Formula; Symmetry; Case; Method; Remark; Result; expt.
Bi2Sb4Te9; -; atomically thin sheet, both in-plane lattice constants changed by +1%; HSE06@PBE; -; computed smallest direct gap 1.283 eV; -
ordered Al0.5Ga0.5N; P3m1; -; GW (G₀W₀@PBE); -; computed smallest direct gap 3.835 eV; -
Mo7NbN8; P3m1; -; GGA-PBEsol; -; density of states within about 0.4 eV of the Fermi level 0.442 states/eV per atom; -
NiPt3GeSi3; Pm; -; r²SCAN; doubtful: it includes the strain energy of another functional's geometry; formation energy -0.59 eV/atom; -
Tl3AsS3; R3m; -1% biaxial strain in the (11-20) plane; GW (G₀W₀@PBE); -; computed band gap 1.21 eV; -
Ni2Ir3RuSi3; P3m1; -; r²SCAN; -; volume 14.2 Å³/atom; -
SnZrPbBaO6; Pmmm; -; r²SCAN; doubtful: it includes the strain energy of another functional's geometry; formation energy -2.61 eV/atom; -
L12 Fe3Pt; Pm-3m; +2.4% biaxial strain in the (001) plane; GGA-PBEsol; -; net magnetic moment 2.09 μB/atom; unstrained Fe3Pt (Cu3Au (L1_2) type, ordered, Pm-3m): saturation moment per atom = 2.2 μB (extrapolated to 0 K, magnetization)
K2CuAs; Cmcm; -2.25% biaxial strain in the (001) plane; PET-OMAD-S (machine-learned potential); without LO-TO splitting; highest zone-center phonon frequency 281 cm-1; -
ordered Cd0.5Zn0.5S; P3m1; -1.5% (0001) biaxial strain; Stillinger-Weber (force field); -; "energy relative to the unstrained cell 4.844 meV/atom; mean in-plane stress, positive in tension -2.321 GPa"; -
ordered Cd0.6Hg0.2Mg0.1Zn0.1Te; Pm; -; GGA-PBE; -; computed band gap 0.27 eV; -
Nb3Hf2N5; I4/mmm; -; SevenNet-0 (machine-learned potential); -; "elastic constant C44 68.29 GPa; Poisson's ratio (Hill average) 0.344; longitudinal speed of sound in a polycrystal 6.439 km/s; transverse speed of sound in a polycrystal 3.144 km/s; elastic Debye temperature 467.4 K"; -
Pd3Rb2Te4; Fddd; -; rev-vdW-DF2; -; hole mass (harmonic mean over directions) 0.662 m_e; -
NbTiSi4; F222; -; r²SCAN; doubtful: it includes the strain energy of another functional's geometry; formation energy -0.53 eV/atom; -
LuYSi2O7; C2; under uniaxial strain of +1.5% in the [010] direction; GGA-PBE; -; volume 13.1 Å³/atom; -
Zr2HfO6; C2; under uniaxial strain of -1% in the [001] direction; GGA-PBE; -; volume 25.3 Å³/atom; -
AlCoKF6; Imma; -; r²SCAN; -; net magnetic moment 0.00 μB/atom; -
RuCo2NiSi4; R-3m; -1.2% uniaxial strain along [11-20]; GGA-PBE; -; "lattice constant c 19.84 Å; density 7.101 g/cm³; mean distance to the nearest neighbour 2.413 Å; shortest distance from Si to its first shell of neighbours 2.396 Å; longest distance from Si to its first shell of neighbours 2.959 Å; mean transverse strain 0.464 %"; -
TiHfLaKO6; F-43m; at 8 GPa; GGA-PBEsol; doubtful; hole mass (harmonic mean over directions) 1.243 m_e; -
GeSi2O6; C2; under uniaxial strain of -0.8% in the [001] direction; GGA-PBE; -; "lattice constant a 8.828 Å; lattice constant b 5.011 Å; lattice constant c 5.531 Å; density 3.051 g/cm³; mean distance to the nearest neighbour 1.644 Å; mean transverse strain 0.177 %"; -
Cd6S4SeTe; P3m1; -; GGA-PBEsol; without LO-TO splitting; highest zone-center phonon frequency 289 cm-1; -
ilmenite-type SnMnO3; -; +3% (0001) biaxial strain; GGA-PBE; -; "lattice constant a 5.582 Å; lattice constant c 14.22 Å; density 5.756 g/cm³; mean distance to the nearest neighbour 2.115 Å; shortest distance from Sn to its first shell of neighbours 2.108 Å; longest distance from Sn to its first shell of neighbours 2.177 Å"; unstrained SnMnO3 (R-3): a = 5.359, c = 14.505 Å (diffraction)
InS; Pnnm; +3.6% biaxial strain in the (100) plane, other dimensions held; MACE-MPA-0 (machine-learned potential); doubtful: it relaxed to a cell whose proportions differ from the given one's by over 8%; "energy relative to the unstrained cell 20.08 meV/atom; mean in-plane stress, positive in tension 3.333 GPa"; -
C15 Al2Sr; -; -; GGA-PBEsol; -; volume 22.9 Å³/atom; -
HfN; P-6m2; at 5 GPa; GGA-PBEsol; -; "density of states within about 0.2 eV of the Fermi level 0.728 states/eV per atom; enthalpy relative to the P63/mmc structure 385.6 meV/atom"; -
ZrSrO3; Pm-3m; fixed SrTiO3 cell; GGA-PBEsol; -; mean electron effective mass 0.42 m_e; -
Ta2O5; Pmm2; at 20 GPa; HSE06@PBE; -; computed band gap 4.08 eV; Ta2O5 (phase not stated) at ambient pressure: band gap = 4.0 eV
AlCuCl4; P2/m; -; PBE+D3(BJ); -; volume 20.7 Å³/atom; AlCuCl4 (Pna21): volume = 25.06 Å³/atom (293 K, diffraction)
Zn2MgO3; Imm2; -; mBJ; doubtful; hole mass (harmonic mean over directions) 1.221 m_e; -
Ca4MnS5; P-6m2; -; GGA-PBE; -; "largest spin moment on one atom 4.373 μB; hole mass (harmonic mean over directions) 2.995 m_e"; -
ZrSi; Cmcm; -; PET-OMat-S (machine-learned potential); -; volume 20.8 Å³/atom; volume = 17.49 Å³/atom (diffraction)
Al2GaAs3; P-3m1; -; r²SCAN; -; computed band gap 0.00 eV; -